We ran r2SCAN on PbCuAsS4 in I-4 (I-4 order with 33% unlike pairs) and found that its formation enthalpy is -0.17 eV atom⁻¹.

We ran PBEsol+SOC on CoNi4Al5 in P3m1 (at 8 GPa) and found that its net spin moment is 0.10 μ_B/atom.

When SrCu2GeS4 in P3221 (+1.5% uniaxial strain along [11-20]) is calculated with r2SCAN, the volume per atom is 20.8 Å3/atom. As measured, unstrained SrCu2GeS4 (P32) has a volume of 20.81 Å³/atom (diffraction).

When MnRuFeAl in F-43m is calculated with r2SCAN (remark: not the ground state; doubtful; without LO-TO splitting), the highest-frequency Γ mode without LO–TO splitting is 321 cm^-1.

We ran OFR2 on AgAuGa2Te8 in P-1 (remark: doubtful: it includes the strain energy of another functional's geometry) and found that its formation enthalpy is -0.09 eV atom⁻¹.

We ran SCAN+rVV10 on Mg2Zr2PdPtIn2 in P-4m2 and found that its volume per atom is 18.7 Å3/atom.

We ran r2SCAN-L on Hf2CoIn in P4/mmm (no spin) and found that its computed bandgap is 0.00 eV.

When Zr4Ta4TeSe3 in I4mm is calculated with r2SCAN+rVV10+SOC, the volume per atom is 21.0 Å3/atom.

We ran r2SCAN on Ta2W7 in P-3m1 (on the lattice of V2W7) and found that its electronic density of states near the Fermi level (within about 0.2 eV) is 0.313 states/eV per atom.

When Ga2Al2B3As7 in R3m (at 15 GPa) is calculated with r2SCAN, the lattice parameter along the a axis is 3.571 Å, the c is 63.07 Å, the mass density is 5.366 g cm⁻³, the average nearest-neighbor distance is 2.156 Å, the minimum first-shell distance around Al is 2.279 Å and the maximum first-shell Al–neighbour separation r_max is 2.358 Å.

When KZnBi in P4/nmm is calculated with PET-OMAD-S+D3(BJ) (machine-learned potential) (remark: without LO-TO splitting), the highest-frequency Γ mode without LO–TO splitting is 165 cm^-1.

We ran MACE-MPA-0 (machine-learned potential) on La4SnPTe2 in P2/m and found that its VRH shear modulus G is 30.82 GPa, its VRH Young's modulus is 77.41 GPa, its ν_VRH is 0.256, its polycrystalline longitudinal elastic wave velocity v_l is 3.946 km s⁻¹, its polycrystalline transverse sound velocity is 2.260 km s⁻¹ and its elastic-constant Debye temperature T_D is 232.9 K.

When delafossite copper gallium oxide in R-3m (+0.75% uniaxial strain along [11-20]) is calculated with HSE06, the CBM effective mass is 0.46 m0.

We ran r2SCAN on CaCdPH in P63mc and found that its computed bandgap is 1.47 eV.

When a two-dimensional structure of ordered Hf0.8Zr0.2Se2 (+1.5% biaxial strain in its plane) is calculated with PBEsol, the orientationally averaged effective hole mass (harmonic average) is 0.171 m0, the energy relative to the unstrained structure is 4.555 meV per atom and the mean in-plane 2D stress (positive = tensile) is 1.189 N/m.

We ran PBEsol on CoPtPdSi3 in P4mm (at 5 GPa) and found that its computed bandgap is 0.00 eV.